DFT results

WNbC$_2$ in P4/mmm, no. 123, with the lattice vectors of TaNbC$_2$; WC; density of states N(E) averaged over approximately E$_F$ ± 0.2 eV: 0.425 states/eV per atom; mean carrier speed at the Fermi energy: 7.795 10⁵ m/s
NbWSSe$_3$ in P3m1, no. 156, under biaxial strain of +2% in the (0001) plane; PBE+D3(BJ); density of states N(E) averaged over approximately E$_F$ ± 0.2 eV: 0.502 states/eV per atom; energy difference ΔE with respect to the unstrained lattice: 10.24 meV atom⁻¹; average in-plane stress (tensile positive): 4.184 GPa
Ba$_2$SrHf$_3$O$_9$ in P$\bar{3}$m1, no. 164; r2SCAN+rVV10 (remark: doubtful); orientationally averaged effective hole mass (harmonic average): 1.225 m₀
Ba$_2$ZrPbO$_6$ in P4/mmm, no. 123, -1.5% [001] uniaxial strain; GLLB-SC (remark: doubtful); orientationally averaged effective hole mass (harmonic average): 0.674 m₀
Pb$_2$SeTe in R3m, no. 160; r2SCAN+rVV10; calculated E$_g$ (direct): 1.369 eV [measured: PbSe0.5Te0.5 (alloy, Fm-3m): band gap = 0.3 eV (300 K, optical gap)]
zincblende copper monochloride in F$\bar{4}$3m, no. 216; MACE-MPA-0 (machine-learned potential); G$_{Hill}$: 9.36 GPa; isotropic Young's modulus in the Voigt–Reuss–Hill (VRH) scheme: 25.86 GPa; total energy per atom referenced to the wurtzite (B4) structure: -6.00 meV atom⁻¹; Poisson's ratio (Voigt–Reuss–Hill average): 0.382; polycrystalline longitudinal elastic wave velocity v$_l$: 3.455 km/s; speed of sound (shear waves, polycrystal): 1.510 km/s [measured: shear modulus = 8.9 GPa, Young's modulus = 24.8 GPa, Poisson's ratio = 0.396 (zincblende, Hill average from single-crystal stiffnesses, ultrasonic pulse), longitudinal speed of sound = 3.512 km/s (zincblende, Hill average from single-crystal stiffnesses, ultrasonic pulse), transverse speed of sound = 1.456 km/s (zincblende, Hill average from single-crystal stiffnesses, ultrasonic pulse)]
Sr$_2$InPS$_6$ in Pmm2, no. 25; PBE (remark: doubtful: it includes the strain energy of another functional's geometry); E$_{form}$: -0.9 eV/atom
Bi2Te3, sheet; r2SCAN; valence band maximum below the vacuum level: 5.7 eV